RbHg₂O₂ (space group P1̄, No. 2) by HSE06 => calculated band gap E_g 2.55 eV
Li₄SrLa₃V₆O₁₈ (space group P4/mmm, No. 123), (001)-oriented surface by r2SCAN => specific surface energy 1.03 J m⁻²
Cu₂Sn₃SiN₄ (space group P2₁, No. 4) by r²SCAN+rVV10 => cell volume per atom 17.9 Å^3/atom
V₂CoRuAs₂ (space group P2₁/m, No. 11) by r2SCAN => ΔH_f -0.43 eV atom⁻¹
Rb₂Cr₂Se₂S (space group C2/m, No. 12) by r²SCAN+rVV10 => ΔH_f -0.94 eV atom⁻¹
LaTi₄Pd₂ (space group Pmmn, No. 59) by r2SCAN => ΔH_f -0.39 eV atom⁻¹
Al₃V₃Si₂B₂O₁₆ (space group P1, No. 1) by HSE06 => cell volume per atom 8.6 Å^3/atom
C14 Laves phase NbFe₂ (space group P6₃/mmc, No. 194), (112̄1)-oriented surface by r2SCAN => specific surface energy 2.77 J m⁻²
LiYVO₄ (space group Pbcm, No. 57) by r²SCAN+U => cell volume per atom 11.0 Å^3/atom
HP-Bi₂O₃ (space group P31c, No. 159) by r2SCAN => cell volume per atom 16.1 Å^3/atom; vs experiment: Bi2O3 (P-421c): volume = 16.88 Å³/atom (diffraction)
NaTaWO₆ (space group Pnma, No. 62) by r²SCANh => ΔH_f -2.61 eV atom⁻¹
Mn₂CoIrSi₂ (space group Pmn2₁, No. 31) by r2SCAN => K_0 171 GPa